Simulation summary

## GdAlO2 [P4/mmm]
r2SCAN results
cell volume per atom: 12.2 Å³ per atom

## PdIn2SiSe6 [P1, #1]
r2SCAN+rVV10 results
cell volume per atom: 25.2 Å³ per atom

## hexagonal diamond tin [P6_3/mmc, #194]
r2SCAN results
cell volume per atom: 35.4 Å³ per atom
experimental value: Sn (I41/amd): volume = 27.05 Å³/atom (diffraction)

## Cu5NbO4 [Immm, #71]
r2SCAN results
cell volume per atom: 11.7 Å³ per atom

## Ru2AgP3 [Pm, #6]
r2SCAN+rVV10 results
cell volume per atom: 14.8 Å³ per atom

## NbMoO2 [Pmn2_1, #31]
r2SCAN results
cell volume per atom: 12.7 Å³ per atom

## Nd2PdPb [Amm2, #38]
r2SCAN results
cell volume per atom: 27.5 Å³ per atom

## antiperovskite Ba3SnO
r2SCAN+rVV10 results
cell volume per atom: 32.1 Å³ per atom
experimental value: volume = 32.34 Å³/atom (diffraction)

## FeNiAs [P4/nmm, #129]
r2SCAN results
cell volume per atom: 12.9 Å³ per atom

## YPSe3 [P2_1/c, #14]
r2SCAN+rVV10 results
cell volume per atom: 24.7 Å³ per atom

## Ca2HfRuO6 [Cc]
r2SCAN results
cell volume per atom: 12.0 Å³ per atom

## ZnPdF6 [R-3]
r2SCAN results
cell volume per atom: 12.1 Å³ per atom
experimental value: volume = 12.10 Å³/atom (diffraction)

## Sr2VO4 [I4/mmm, #139]
r2SCAN+U results
cell volume per atom: 13.2 Å³ per atom

## Zn4CO [P21]
r2SCAN results
cell volume per atom: 13.7 Å³ per atom

## Zn2In2Se5 [I-4, #82]
r2SCAN+rVV10 results
cell volume per atom: 25.8 Å³ per atom

## Ga2NbO5 [P-1, #2]
HSE06 results
cell volume per atom: 11.6 Å³ per atom

## Cr2Nb8O7 [I4/mmm]
r2SCAN results
cell volume per atom: 12.5 Å³ per atom

## ThFe2SiC [Cmcm, #63]
r2SCAN results
cell volume per atom: 14.9 Å³ per atom

## RaRhCuH6 [Cmcm]
r2SCAN results
cell volume per atom: 11.8 Å³ per atom

## Ba2BiCoO5 [Ama2, #40]
r2SCAN+U results
cell volume per atom: 16.4 Å³ per atom

## ZrOsSi [P-62m, #189]
r2SCAN results
cell volume per atom: 15.9 Å³ per atom

## MgGa2O2 [P-3m1]
r2SCAN results
cell volume per atom: 12.2 Å³ per atom

## Sc2Ir5AlB2 [Pmmm, #47]
r2SCAN results
cell volume per atom: 13.8 Å³ per atom

## Mn2WO4 [P21/c]
r2SCAN+U results
cell volume per atom: 11.4 Å³ per atom